Computed values

AgCu<sub>3</sub>In (Cm) (pressurized to 5 GPa) was studied in hybrid DFT (HSE06) (remark: doubtful: it relaxed to a cell whose proportions differ from the given one's by over 8%), where its calculated bandgap energy equals 0.0 eV. Within rMGGAC, wurtzite InP (P6<sub>3</sub>mc) (uniaxial strain ε = +1% along [1-100]) (remark: doubtful: the run may have ended in a false, metastable or unconverged electronic or spin state) is found to have a calculated bandgap energy of 1.9 eV. In the lab, InP (P63mc) shows a band gap of 1.42 eV (nanostructure, 300 K, photoluminescence). Within hybrid DFT (HSE06), LiCu2Si (Fm-3m) is found to have a calculated bandgap energy of 0.0 eV. GaInS<sub>3</sub> (Cmc2<sub>1</sub>) was studied in r2SCAN+D3(BJ), where its calculated bandgap energy equals 2.3 eV. As measured, GaInS3 (P61) has a band gap of 2.73 eV (imaging spectroscopic ellipsometry). Ca2SnO4 (Pnma) was studied in DFT (PBEsol), where its calculated bandgap energy equals 2.5 eV. When Ca2SnO4 (Pbam) is measured, the band gap is 5.05 eV. Within M06-SX, BaO<sub>2</sub>Zn (Cmcm) (biaxial ε<sub>∥</sub> = -0.5%, (001) plane) is found to have a calculated bandgap energy of 4.2 eV. CdInPTe (R3m) was studied in LMBJ, where its calculated bandgap energy equals 0.6 eV. B<sub>6</sub>N<sub>5</sub>P (Pmm2) was studied in MS0, where its calculated bandgap energy equals 1.0 eV. Within TASK, GaPt<sub>2</sub>SbZr<sub>2</sub> (I-42d) (pressurized to 4 GPa) is found to have a calculated bandgap energy of 1.4 eV. Within hybrid DFT (HSE06), ordered ZnS<sub>0.8</sub>Te<sub>0.2</sub> (Imm2) is found to have a calculated bandgap energy of 2.1 eV. Within hybrid DFT (HSE06), PdSrZn (P-6m2) is found to have a calculated bandgap energy of 0.0 eV. Within HISS+SOC, CuRh<sub>2</sub>Zr (Fm-3m) (with the lattice vectors of NbRh<sub>2</sub>Cu) is found to have a calculated bandgap energy of 0.0 eV. Within DFT-LDA, AlMo<sub>3</sub>TaW<sub>3</sub> (R3) is found to have a calculated bandgap energy of 0.0 eV. BeSnPAs (I212121) was studied in DD-RSH-CAM, where its calculated bandgap energy equals 1.4 eV. AlNbO<sub>4</sub> (I-4m2) was studied in M08-HX, where its calculated bandgap energy equals 6.2 eV. RuY<sub>2</sub>Zn<sub>2</sub> (I4/mmm) was studied in BEEF-vdW, where its calculated bandgap energy equals 0.0 eV. AsNiRh (F-43m) was studied in hybrid DFT (HSE06), where its calculated bandgap energy equals 0.0 eV. CsS (P-6m2) was studied in RS-DDH, where its calculated bandgap energy equals 3.5 eV. Within DFT (PBEsol), CdNa<sub>2</sub>S<sub>4</sub>Sn (I-4) ([110]–[001] shear strain: +2.25%) is found to have a calculated bandgap energy of 1.9 eV. HRb (R3m) was studied in MS1, where its calculated bandgap energy equals 3.7 eV. Measurements on HRb (Fm-3m) find an optical gap of 4.91 eV (at an unstated temperature, by optical transmission). Within hybrid DFT (HSE06), BGaP<sub>2</sub> (P-4m2) is found to have a calculated bandgap energy of 1.1 eV. OsRuFe2P8 (C2/m) (-1% uniaxial strain along [001]) was studied in r2SCAN0, where its calculated bandgap energy equals 2.3 eV. InMnPd<sub>2</sub> (Fm-3m) (pressurized to 5 GPa) was studied in hybrid DFT (HSE06), where its calculated bandgap energy equals 0.0 eV. LiMn3S4F2 (P-3m1) (+2% uniaxial strain along [11-20]) was studied in hybrid DFT (HSE06), where its calculated bandgap energy equals 0.0 eV. Within HSE06+D3(BJ), Se<sub>2</sub>Sn (R3m) is found to have a calculated bandgap energy of 0.0 eV. Measurements on Se2Sn (1T layered hexagonal (trigonal), P-3m1) find a band gap of 1.0 eV (optical absorption). wurtzite AlSb (P63mc) was studied in hybrid DFT (HSE06), where its calculated bandgap energy equals 1.6 eV. Experiment gives AlSb (phase not stated) a band gap of 1.6 eV (indirect, conduction minimum near X). Within evGW0@r2SCAN, NbO<sub>6</sub>Pb<sub>2</sub>Sc (Amm2) is found to have a calculated bandgap energy of 4.3 eV. When NbO6Pb2Sc (alloy, Pm-3m) is measured, the band gap is 3.2 eV (optical absorption edge). Within DFT (r2SCAN), Al<sub>2</sub>Ga<sub>2</sub>N<sub>3</sub>P (Cmm2) (biaxial ε<sub>∥</sub> = +1.5%, (001) plane) is found to have a calculated bandgap energy of 0.5 eV. NiAs-type MgSe (P6<sub>3</sub>/mmc) (biaxial ε<sub>∥</sub> = +1.5%, (0001) plane) was studied in HSE12, where its calculated bandgap energy equals 3.6 eV. In the lab, unstrained MgSe (zinc blende, F-43m) shows a band gap of 4.05 eV (300 K). ordered Mg<sub>0.4</sub>Cd<sub>0.2</sub>Zn<sub>0.4</sub>Te (I-4m2) was studied in HSEsol, where its calculated bandgap energy equals 2.3 eV. AgCdNaS<sub>4</sub>Si (I-4) was studied in hybrid DFT (HSE06), where its calculated bandgap energy equals 2.6 eV. Within HSE12, MoS<sub>4</sub>Ti (Pm) is found to have a calculated bandgap energy of 0.0 eV.